First-principles data

When gamma-MoC (P-6m2) is calculated with r2SCAN+rVV10+SOC, the DOS near EF (about ±0.4 eV) is 0.208 states/eV per atom.
When rock-salt NZr (Fm-3m, No. 225) is calculated with r2SCAN, the bulk modulus K is 264 GPa. In the lab, it shows a bulk modulus of 248 GPa.
When SiTi (Pnma, No. 62) (at a (100) biaxial strain of +2.4%) is calculated with PBE, the DOS near EF (about ±0.4 eV) is 0.434 states/eV per atom.
We ran PBE0 on the (11-20) surface of InScZnO4 (R3m) (8.5 Å film) and found that its calculated band-gap energy is 4.19 eV.
When Ge3Sn (P3m1, No. 156) is calculated with PBEsol, the cell volume per atom is 25.7 Å³ per atom.
When Ba4S7Se (P1, No. 1) is calculated with r2SCAN, the Γ-point frequency of the computational cell's topmost phonon branch is 476.7 cm⁻¹ and the energy of mixing ΔE_mix (reference states: BaSe2 and BaS2, both in space group C2/c) is 5.520 meV/atom.
We ran PBEsol on the Bi_Ti defect (site 1 of 2) in HfN4Ti3 (Cmmm, No. 65) (1 of 12 replaced) and found that its DOS near EF (about ±0.4 eV) is 0.413 states/eV per atom.
When a neutral S-on-Sn antisite in a sheet of SnS2 (36-atom cell, Sn-rich) is calculated with PBE, the defect formation energy is 3.54 eV.